We ran DFT (PBEsol) on Pd2Ag3LiH4 (space group #38) and found that its computed band-gap energy is 0.00 eV.
We ran B3LYP on ZrO2 (zirconium dioxide) (space group #62) and found that its computed band-gap energy is 6.27 eV. Experimentally, ZrO2 (phase not stated) has a band gap of 5.8 eV.
We ran DFT (PBEsol) on Si3Ge2Sn (space group #44) (-2.4% [100] uniaxial strain, lateral dimensions fixed) (remark: doubtful: the gap is so narrow that the bands may be crossed or inverted) and found that its computed band-gap energy is 0.08 eV.
When ZnNi2Mn (space group #47) (applied [010]–[100] shear of +3%) is calculated with WC, the computed band-gap energy is 0.00 eV.
When Co4Mn4CN (space group #123) (at p = 1.5 GPa) is calculated with DFT-LDA, the computed band-gap energy is 0.00 eV.
When ilmenite silver antimonate is calculated with LAK, the computed band-gap energy is 0.65 eV. Experimentally, it has an optical gap of 2.5 eV (at room temperature, by spectroscopic ellipsometry, on a pressed pellet).
When Ga4SbAs2P (space group #111) (+3% (001) biaxial strain) is calculated with HSEsol (remark: doubtful: the step to a band edge, which was taken from another method's bands, may not hold here), the computed band-gap energy is 0.00 eV.
We ran PBE+D3(BJ) on W2S3Se (space group #31) and found that its computed band-gap energy is 0.89 eV.
When BaSrTi2O6 (BST50) (space group #25) (+2.25% axial strain in the [100] direction) is calculated with DFT (PBEsol), the computed band-gap energy is 1.78 eV. Experiment gives Ba0.5Sr0.5TiO3 (alloy, Pm-3m) an optical gap of 3.2 eV (film, spin-coated at 8000 rpm on Si(100), annealed 850 C, reflectance Tauc plot).
We ran DFT (PBEsol) on a sheet of TaSTe (+2% biaxial strain in its plane) and found that its computed band-gap energy is 0.00 eV.
When CsCu2Br3 (space group Cmcm) (-1% uniaxial strain along [010]) is calculated with GLLB-SC, the computed band-gap energy is 3.66 eV. Measurements on unstrained CsCu2Br3 (Cmcm) find an optical gap of 3.89 eV (powder, photoluminescence excitation peak at room temperature).
We ran WC on monoclinic hafnia (-4.5% (010) biaxial strain) and found that its computed band-gap energy is 3.89 eV. Experimentally, unstrained HfO2 (monoclinic, P21/c) has a band gap of 5.7 eV.
When Y2O3 (yttria) (space group #191) is calculated with DFT-LDA, the computed band-gap energy is 1.67 eV. In the lab, Y2O3 (Ia-3) shows a band gap of 5.6 eV (approximate).
We ran DFT (PBEsol) on a two-dimensional structure of Sn3BaO4 (constrained to the PbSn3O4 lattice) and found that its computed band-gap energy is 1.83 eV.
When ZrSi2O6 (space group #21) is calculated with HSE06@PBE, the computed band-gap energy is 6.73 eV.
We ran DFT-LDA on Ruddlesden–Popper Zr2Ba3O7 and found that its computed band-gap energy is 3.08 eV.